At the DFT-r2SCAN level, Sm2(CN2)NCl [Cmmm] shows a V/N of 16.6 A^3/atom. At the DFT-r2SCAN level, PaVSiO6 [P312] shows a V/N of 11.0 A^3/atom. At the DFT-r2SCAN level, CoPd5 [Cmmm] shows a V/N of 14.5 A^3/atom. According to DFT-r2SCAN, the hafnium zirconium arsenide Hf2ZrAs2 [P4/mbm] has a V/N of 19.0 A^3/atom. At the r2SCAN+rVV10 level, C2H10F10N2Np2 [C2/c] shows a V/N of 9.3 A^3/atom. When it is measured, the volume is 9.48 Å³/atom (193 K, diffraction). At the DFT-r2SCAN level, CeRhAsO [P4/nmm] shows a V/N of 17.4 A^3/atom. At the DFT-r2SCAN level, RbSe2IO8 [C2/m] shows a V/N of 16.9 A^3/atom. According to DFT-r2SCAN, the Sr-Zn-Al compound Sr2ZnAl [Amm2] has a V/N of 32.4 A^3/atom. According to r2SCAN+rVV10, the calcium telluride CaTe2 [Pa-3] has a V/N of 35.5 A^3/atom. According to r2SCAN+U, Cu3Mn(SeO3)4 [P-1] has a V/N of 11.8 A^3/atom. At the r2SCAN+rVV10 level, the sodium indium neptunium selenide Na2InNpSe4 [P2/m] shows a V/N of 25.3 A^3/atom. According to DFT-r2SCAN, Rb3TbDy2O6 [C2/m] has a V/N of 17.1 A^3/atom. According to r2SCAN+rVV10, SeAt [P-1] has a V/N of 41.3 A^3/atom. At the r2SCAN+rVV10 level, C12H12N2Te2 [P-1] shows a V/N of 11.2 A^3/atom. In experiments on C12H12N2Te2 (P-1), the volume is 11.63 Å³/atom (93 K, diffraction). At the r2SCAN+rVV10 level, the cesium magnesium cadmium selenide Cs2MgCd2Se4 [C2/m] shows a V/N of 30.2 A^3/atom. According to r2SCAN+rVV10, MgGa2Br4 [C2/m] has a V/N of 27.9 A^3/atom.